First-principles data

Within BLYP, Ti3Si3N8 in P-6 is found to have an electron effective mass m* of 1.26 m_e.
ordered Hf0.6Zr0.4C in C2/m (+1.6% axial strain in the [001] direction) was studied in DFT (PBE), where its density of states within about 0.2 eV of the Fermi energy equals 0.146 states/eV per atom, its strain energy E_s equals 3.962 meV per atom and its tension-positive uniaxial stress equals 6.327 GPa.
potassium nitrate in R32 was studied in PET-MAD-S 1.6+D3(BJ) (machine-learned potential), where its energy difference ΔE with respect to the Pnma phase equals 33.93 meV per atom.
Within DFT (PBEsol), SnGe2SiO8 in C2 (+3% biaxial strain in (100), no Poisson relaxation) is found to have a mean nearest-neighbor separation of 1.719 Å, a d_min(Ge–first shell) of 1.744 Å and a maximum first-shell Ge–neighbour separation r_max of 1.758 Å.
Within DFT-LDA, ordered InP0.25Sb0.75 in Pmm2 is found to have a calculated bandgap energy of 0.00 eV.
Measurements on Si (Fd-3m) at ambient pressure find a volume of 20.02 Å³/atom (298 K, diffraction). Within DFT-LDA, Si in Pm-3m (at 10 GPa) is found to have an average volume per atom of 14.6 Å^3/atom.
Rb2NbPAs in Immm was studied in DFT (PBEsol), where its DOS at the Fermi level equals 1.907 states/eV per atom.
Within r2SCAN meta-GGA, SnGeSi5C5 in Cm is found to have a unit-cell parameter a of 16.70 Å, a lattice parameter b of 2.970 Å, a lattice parameter c of 10.17 Å, a mass density of 3.226 g/cm3, a mean nearest-neighbor separation of 1.857 Å and a β (conventional cell) of 127.0 deg.
Within AM05, Pb3SnTi2O9 in Cmmm is found to have a hole conductivity effective mass (directional harmonic mean) of 0.496 m_e.
Li2PdO2 in Immm ((100) biaxial strain, ε = +3%) was studied in RPBE (remark: without LO-TO splitting), where its ω_max(Γ) equals 512 cm^-1.
Within EAM (force field), Ti2AgCu in P4mm ((001) biaxial strain, ε = +1.5%) (remark: doubtful: it relaxed to a cell whose proportions differ from the given one's by over 8%) is found to have a strain energy E_s of 0.638 meV per atom and a mean biaxial stress (tension positive) of 0.420 GPa.
Within TPSS, MgGeTi2O6 in R3 (remark: doubtful) is found to have an electron effective mass m* of 2.44 m_e.
A freestanding sheet of cadmium(II) iodide was studied in DFT-LDA, where its CBM depth below vacuum equals 4.01 eV.
ZrTaNb2N4 in P4/mmm (same cell size and shape as TiTaNb2N4) was studied in DFT (PBE), where its density of states within about 0.2 eV of the Fermi energy equals 0.413 states/eV per atom.
CuCo3 in R-3m was studied in EAM (force field), where its average volume per atom equals 11.3 Å^3/atom.
K2NiF4-type Sr2ZrO4 (at 4 GPa) was studied in DFT (PBEsol), where its calculated E_g^dir equals 3.277 eV.
antimony sulfobromide in Pnma (+2.25% biaxial strain in (001), no Poisson relaxation) was studied in PBE+D3(BJ), where its lowest Γ-point phonon frequency excluding acoustic modes (imaginary reported as negative) equals 22.05 cm^-1, its relative permittivity ε_r (electronic contribution, averaged over directions) equals 8.232 and its mean long-wavelength refractive index equals 2.869.
Ta2WOs in Fm-3m was studied in DFT-LDA, where its density of states within about 0.2 eV of the Fermi energy equals 0.269 states/eV per atom and its average Fermi velocity equals 5.243 10⁵ m/s.
PtAgCu4 in Pm was studied in EAM (force field), where its average volume per atom equals 13.1 Å^3/atom.
ordered Si0.25Ge0.75 in P-4m2 was studied in HSE06 hybrid DFT, where its calculated bandgap energy equals 0.94 eV.
PdFePtNi in Pmmm was studied in DFT-LDA, where its density of states within about 0.2 eV of the Fermi energy equals 1.016 states/eV per atom, its average Fermi velocity equals 2.770 10⁵ m/s, its spin polarization near the Fermi level equals -56.29 % and its largest local spin magnetic moment μ_spin equals 2.960 μ_B.
ZrWO5 in I4mm was studied in r2SCAN meta-GGA, where its calculated E_g^dir equals 1.749 eV.
As measured, BAsO4 (I-4) has a density of 3.64 g/cm³ and a = 4.467, c = 6.79 Å (tetragonal). cristobalite-type BAsO4 in I-4 was studied in DFT (PBEsol), where its mass density equals 3.570 g/cm3, its mean nearest-neighbor separation equals 1.513 Å, its unit-cell parameter a equals 4.523 Å, its lattice parameter c equals 6.809 Å and its mean bond length between the B site and its 4 nearest neighbours equals 1.473 Å.
When TaS2 (hexagonal) is measured, the density is 6.86 g/cm³ (298 K). Within DFT-LDA, TaS2 in Pa-3 is found to have a mass density of 7.656 g/cm3, a mean nearest-neighbor separation of 2.448 Å, a unit-cell parameter a of 5.968 Å and a mean bond length between the S site and its 3 nearest neighbours of 2.448 Å.